First-principles data

Task: estimate the OFR2 result for C$_2$Sc$_3$ (space group R-3m, rhombohedral).
Answer: energy of formation -0.61 eV/atom

Q: What does PBEsol give for CaKP (space group P4/nmm, tetragonal)?
A: The volume is 30.3 Å³/atom.

Task: estimate the SevenNet-0+D3(BJ) (machine-learned potential) result for CdNaRbSe$_2$ (space group I-4m2, tetragonal).
Answer: bulk modulus 23 GPa

Task: estimate the PBEsol result for CoFeNi$_3$ (space group Cm, monoclinic).
Answer: density of states within about 0.4 eV of the Fermi level 1.154 states/eV per atom, spin polarisation near the Fermi level -52.92 % and largest spin moment on one atom 2.444 μB

Task: estimate the PBEsol result for AuSn$_2$ (space group Pnnm, orthorhombic).
Answer: volume 24.8 Å³/atom
Experiment gives AuSn2 (Pbca) a volume of 23.72 Å³/atom (diffraction).

Q: What does r2SCAN give for CILaN$_2$ (space group P2$_1$/m, monoclinic)?
A: The highest zone-centre vibration of the computed cell is 2017 cm⁻¹.

Q: What does PBEsol give for WSe3 (space group Pm-3m) (+1.6% biaxial strain in the (001) plane) (remark: doubtful)?
A: The energy relative to the unstrained cell is 7.026 meV/atom.

Task: estimate the r2SCAN result for As$_3$In$_5$N$_2$ (space group Imm2, orthorhombic).
Answer: density 6.108 g/cm³, mean distance to the nearest neighbour 2.323 Å, lattice constant a 3.980 Å, lattice constant b 20.06 Å, lattice constant c 5.630 Å and mean distance from the In site to its first shell of neighbours 2.231 Å

Q: What does SevenNet-0 (machine-learned potential) give for C$_2$NbVW$_2$ (space group Pm, monoclinic)?
A: The energy of formation is -0.33 eV/atom.

Task: estimate the evGW0@r2SCAN result for GeSi5N8 (space group F-43m) (at 2 GPa).
Answer: calculated smallest direct gap 5.216 eV

Q: What does PBEsol give for AsNiSe (space group Pmn2$_1$, orthorhombic)?
A: The volume is 16.7 Å³/atom.
Experimentally, AsNiSe (P213) has a volume of 16.66 Å³/atom (diffraction).

Q: What does PBEsol give for Mg$_4$O$_8$SnZr (space group P2/m, monoclinic)?
A: The static permittivity is 14.4.

Q: What does WC give for Al$_2$InN$_4$Sc (space group P2/m, monoclinic) (under an applied pressure of 6 GPa)?
A: The volume is 9.8 Å³/atom.

Task: estimate the vdW-DF-cx result for CaRhSi (space group P4/nmm, tetragonal).
Answer: volume 19.2 Å³/atom

Task: estimate the HISS result for MoP (space group P6$_3$/mmc, hexagonal).
Answer: calculated band gap 0.00 eV
In experiments on MoP (P-6m2), the band gap is 0 eV (a metal, no gap).

Task: estimate the HSE06 result for AlN$_3$ScY (space group P3m1, trigonal) (+2% [0001] uniaxial strain).
Answer: calculated band gap 1.31 eV

Task: estimate the HSE06 result for C$_5$Si$_2$Ta$_2$Ti (space group P3m1, trigonal) (remark: without LO-TO splitting).
Answer: top optical phonon 795 cm-1

Task: estimate the r2SCAN result for Al$_2$As$_5$In$_3$ (space group R3m, rhombohedral).
Answer: volume 26.2 Å³/atom

Task: estimate the r2SCAN result for YInO3 (space group Pnma).
Answer: hole mass (harmonic mean over directions) 1.191 m_e

Task: estimate the SevenNet-0 (machine-learned potential) result for AlBa$_2$BiO$_6$ (space group Fm-3m, cubic).
Answer: shear modulus (Hill average) 76.63 GPa, Young's modulus (Hill average) 190.5 GPa, Poisson's ratio (Hill average) 0.243, longitudinal speed of sound in a polycrystal 5.617 km/s, transverse speed of sound in a polycrystal 3.274 km/s and elastic Debye temperature 447.7 K

Q: What does r2SCAN give for Al$_2$AsGa$_2$N$_2$Sb (space group Pmm2, orthorhombic)?
A: The density of states within about 0.4 eV of the Fermi level is 0.159 states/eV per atom and the highest zone-centre vibration of the computed cell is 778.0 cm⁻¹.

Task: estimate the PET-MAD-S 1.6 (machine-learned potential) result for C$_3$Mo$_2$W (space group Cm, monoclinic).
Answer: lowest optical phonon at the zone centre (negative if imaginary) 183.0 cm⁻¹

Q: What does r2SCAN give for D022 Al$_3$Nb (-2.4% (110) biaxial strain)?
A: The lowest optical phonon at the zone centre (negative if imaginary) is 187.9 cm⁻¹.

Task: estimate the HSE06 result for GaIrRhZn (space group F-43m, cubic) (-3% (110) biaxial strain).
Answer: calculated band gap 0.00 eV

Q: What does SCAN+rVV10 give for MoS$_2$Te$_2$Zr (space group P3m1, trigonal)?
A: The density of states within about 0.2 eV of the Fermi level is 0.338 states/eV per atom.

Q: What does LDA give for Ag$_2$CdSe$_4$Si (space group I-42m, tetragonal)?
A: The mean electron mass is 0.06 m_e.

Task: estimate the optPBE-vdW result for AlCo$_4$Ga$_5$Ir$_2$ (space group I4/mmm, tetragonal).
Answer: energy of formation -0.33 eV/atom

Q: What does r2SCAN give for Mg3NBi (space group Pm-3m)?
A: The hole mass (harmonic mean over directions) is 0.161 m_e.

Task: estimate the PBEsol result for InLaSe$_2$ (space group Pmn2$_1$, orthorhombic).
Answer: lowest optical phonon at the zone centre (negative if imaginary) 42.36 cm⁻¹, mean electronic relative permittivity 13.33 and long-wavelength refractive index (mean over directions) 3.650

Task: estimate the PET-MAD-S 1.6+D3(BJ) (machine-learned potential) result for AgCdCuGeS$_4$ (space group I-4, tetragonal).
Answer: energy of formation -0.53 eV/atom

Task: estimate the HSE06+D3(BJ) result for As$_2$BrISe$_2$ (space group Pm, monoclinic).
Answer: calculated band gap 1.58 eV

Q: What does AM05 give for rock salt OZn (+1% axial strain along [001] at fixed cross-section) (remark: without LO-TO splitting)?
A: The top optical phonon is 242 cm-1.
Measurements on unstrained OZn (P63mc) find a highest zone-centre phonon of 551.7 cm⁻¹ (single crystal, 10 K, inelastic neutron scattering).